Measurements on Pd (Fm-3m) find a volume of 14.75 Å³/atom (diffraction). According to GGA-PBEsol, Pd has a volume of 14.6 Å³/atom.

According to r²SCAN, ZnCdSe2 (space group #115) ((001) plane strained biaxially by -2%) has a lattice constant a of 4.065 Å, a lattice constant c of 6.117 Å, a density of 5.516 g/cm³, a mean distance to the nearest neighbour of 2.503 Å, a shortest distance from Se to its first shell of neighbours of 2.459 Å and a longest distance from Se to its first shell of neighbours of 2.634 Å.

According to HSE, ZrTiGe (space group #139) (remark: doubtful: it includes the strain energy of another functional's geometry) has an energy of formation of -0.49 eV/atom.

At the PBEsol+DMFT level, MoGeSi (space group #22) shows a largest lasting moment of a d shell in the paramagnet of 0.054 μB, a largest instantaneous moment of a d shell of 1.713 μB and a mass enhancement of the quasiparticles of 1.070.

According to r²SCAN, L10 PtV has a resistivity from phonons at 300 K (in the basal plane) of 13.79 μΩ cm, a resistivity from phonons at 300 K (along c) of 12.12 μΩ cm, an electron-phonon coupling constant λ of 0.365 and an electrons' mean free path at 300 K of 9.015 nm.

At the r²SCAN+D3(BJ) level, TiZrSe2Te2 (space group #156) (+1% strain along [11-20], no Poisson relaxation) (remark: without LO-TO splitting) shows a top optical phonon of 279 cm-1.

At the PBEsol+D3(BJ) level, Zn2HgCd3TeSe5 (space group #8) (remark: doubtful: it includes the strain energy of another functional's geometry) shows an energy of mixing from Cd3HgZn2Te6 and Cd3HgZn2Se6 in the Cm structure of 6.917 meV/atom.

Measurements on NiB (Cmcm) find a volume of 8.02 Å³/atom (diffraction). According to vdW-DF-cx, CrB-type NiB has a volume of 8.0 Å³/atom.

When unstrained Pd3Sn (Pm-3m) is measured, the volume is 15.71 Å³/atom (diffraction). At the HSE level, L12 Pd3Sn (space group Pm-3m) (+3% biaxial strain in the (110) plane) shows a volume of 16.5 Å³/atom.

At the GGA-PBEsol level, Pd2NbCd (space group #123) shows a volume of 16.1 Å³/atom.

In experiments on LaOF (P4/nmm), the volume is 16.32 Å³/atom (diffraction). According to r²SCAN, tetragonal LaOF has a volume of 16.1 Å³/atom.

According to r²SCAN, GaAl2N3 (space group I4/mmm) (-2.4% biaxial strain in the (001) plane) has a lattice constant a of 2.831 Å, a lattice constant c of 12.60 Å, a density of 5.452 g/cm³, a mean distance to the nearest neighbour of 2.002 Å, a shortest distance from Al to its first shell of neighbours of 2.002 Å and a longest distance from Al to its first shell of neighbours of 2.119 Å.

At the GGA-PBEsol level, Zr2PtH2 (space group I4/mmm) shows a volume of 12.7 Å³/atom.

According to r²SCAN+D3(BJ), Ag2POF5 (space group Imm2) (remark: doubtful) has a hole mass (harmonic mean over directions) of 9.333 m_e.

According to r²SCAN, KIrS2 (space group P63/mmc) has a density of 6.112 g/cm³, a mean distance to the nearest neighbour of 2.589 Å, a lattice constant a of 3.709 Å, a lattice constant c of 13.48 Å and a mean distance from the K site to its 6 nearest neighbours of 3.104 Å.

At the r²SCAN level, Ni2ScP2 (space group #164) (remark: doubtful: the average over energy may be far from the value at the Fermi level itself, and can even change the other way) shows a density of states within about 0.2 eV of the Fermi level of 0.782 states/eV per atom.